{"compound": "B3N2P", "space_group": "I-4m2, #119", "system": "at 12 GPa", "method": "DFT (PBEsol)", "lowest optical-branch frequency at the BZ center (negative for an imaginary mode) [1/cm]": 349.1}
{"compound": "RbLi2O3", "space_group": "Imm2", "method": "DFT (PBEsol)", "mh* (harmonic average over directions) [mₑ]": 2.710, "maximum phonon frequency at Γ (simulation cell) [1/cm]": 937.7}
{"compound": "Ga2TeSe", "space_group": "R3m, #160", "method": "HSE06+D3(BJ)", "calculated Eg^dir [eV]": 1.200, "experiment": "GaTe0.5Se0.5 (alloy, monoclinic, C2/m): band gap = 1.8 eV (nanostructure, photoluminescence)"}
{"compound": "intermetallic MoRuCu", "space_group": "I4mm, #107", "method": "r2SCAN-L", "V/N [Å3/atom]": 14}
{"compound": "C2BiO3", "space_group": "C2/m", "method": "DFT-LDA", "remark": "doubtful: it includes the strain energy of another functional's geometry", "ΔHf [eV per atom]": -1.0}
{"compound": "potassium niobium bismuth oxide K2NbBiO6", "space_group": "Fm-3m, #225", "method": "DFT (PBEsol)", "remark": "doubtful", "mh* (harmonic average over directions) [mₑ]": 1.408}
{"compound": "Mg4Si3GeN8", "space_group": "P1", "system": "+2.4% uniaxial strain along [010]", "method": "HSE06 hybrid DFT", "calculated Eg^dir [eV]": 5.356}
{"compound": "intermetallic PtCoZnGa", "space_group": "F-43m, #216", "method": "MACE-MPA-0 (machine-learned potential)", "remark": "not the ground state", "V/N [Å3/atom]": 13}
{"compound": "cesium strontium fluoride Cs2SrF4", "space_group": "I4/mmm, #139", "method": "LDA (VWN)", "electron band mass [mₑ]": 0.46}
{"compound": "intermetallic ZrTi2Ru3", "space_group": "P4/mmm, #123", "method": "HSE12s", "density of states N(E) averaged over approximately EF ± 0.2 eV [states/eV per atom]": 0.196}
{"compound": "cesium lithium magnesium sulfide CsLiMgS2", "space_group": "I-4m2, #119", "method": "LAK", "V/N [Å3/atom]": 25}
{"compound": "Cd5HgS4Te2", "space_group": "P1, #1", "method": "Stillinger-Weber (force field)", "bulk modulus [GPa]": 54}
{"compound": "GeSiC2", "space_group": "P-4m2", "system": "at 4 GPa", "method": "evGW0@PBEsol", "calculated electronic band gap [eV]": 2.3}
{"compound": "ZrOHI", "space_group": "R-3m, #166", "system": "on the lattice of ThOHI", "method": "rVV10", "lowest optical-branch frequency at the BZ center (negative for an imaginary mode) [1/cm]": -145.2}
{"compound": "intermetallic NiCu2", "space_group": "I4/mmm, #139", "system": "-0.8% uniaxial strain along [110]", "method": "optPBE-vdW", "lowest optical-branch frequency at the BZ center (negative for an imaginary mode) [1/cm]": 147.1}
{"compound": "CuPt-ordered GaAlAs2", "space_group": "R3m", "system": "-0.75% biaxial strain in the (0001) plane", "method": "HSE06 hybrid DFT", "calculated electronic band gap [eV]": 1.8}